PET-OMAD-S (machine-learned potential) run on rhombohedral InSc3N4 [R3m] finished: volume = 14.5 Å³/atom
DFT-PBEsol run on tetragonal Y3Ru2In [P4/mmm], -1% axial strain in the [100] direction finished: volume = 21.2 Å³/atom
DFT-r2SCAN run on In4AlN5 [Cm] finished: volume = 14.4 Å³/atom
PET-OMat-S (machine-learned potential) run on monoclinic Fe2Co2Ni5Au3 [Cm] finished: volume = 12.8 Å³/atom
PET-OMAD-S (machine-learned potential) run on cubic CdO (cadmium oxide) [Fm-3m], +0.75% axial strain in the [001] direction finished: volume = 13.0 Å³/atom; vs expt.: unstrained CdO (Fm-3m): volume = 12.94 Å³/atom (diffraction)
DFT-PBEsol run on cubic CrZn12 [Im-3] (remark: not the ground state) finished: volume = 14.5 Å³/atom
MACE-MPA-0+D3(BJ) (machine-learned potential) run on wolframite-type GaTaO4 [P2/c], +2% biaxial strain in the (001) plane finished: volume = 11.1 Å³/atom
rVV10 run on monoclinic IrZrTe4 [P2/m] finished: volume = 28.9 Å³/atom